cubic double perovskite BYNO, +2% biaxial strain in the (111) plane, other dimensions held
functional: HSE06@PBE
theoretical band gap: 4.74 eV
observed: unstrained Ba2YNbO6 (Fm-3m): band gap 3.8 eV (powder, diffuse reflectance)

CdHg2Zn2S5 [Imm2, No. 44], -0.75% biaxial strain in the (010) plane
functional: mBJ
theoretical band gap: 1.84 eV

cubic barium tin oxide [Pm-3m, No. 221]
functional: LDA
theoretical band gap: 0.49 eV
observed: band gap 3.1 eV (perovskite)

HfTiZr2O8 [P-1, No. 2], -3% biaxial strain in the (001) plane
functional: HSE06
theoretical band gap: 4.10 eV

GeSi3 [R3m], +4.5% biaxial strain in the (0001) plane
functional: GW (G₀W₀@PBE)
remark: doubtful: a single step from semilocal orbitals may not be sound here
theoretical band gap: 0.31 eV

Be5Sc [P6/mmm], -1.5% biaxial strain in the (0001) plane
functional: LDA
theoretical band gap: 0.00 eV

KScSiO4 [P63, No. 173], on the lattice of KAlSiO4
functional: HSE06
theoretical band gap: 6.08 eV

LiBiBr4, sheet, -0.5% biaxial strain in its plane
functional: LDA
theoretical band gap: 2.52 eV

CaCdO2 [P4/mmm], on the lattice of CaCuO2
functional: r2SCAN+rVV10
theoretical band gap: 0.00 eV
observed: unstrained Cd0.5Ca0.5O (alloy, Fm-3m): optical gap 2.83 eV

lithium niobite (LiNbO2), +2% biaxial strain in the (0001) plane
functional: PBE0@PBE
theoretical band gap: 2.96 eV

Na2HCl [R-3m], -2.4% biaxial strain in the (0001) plane
functional: PBE0@PBE
theoretical band gap: 5.92 eV

Co2PdGe [Fm-3m, No. 225]
functional: r2SCAN
theoretical band gap: 0.00 eV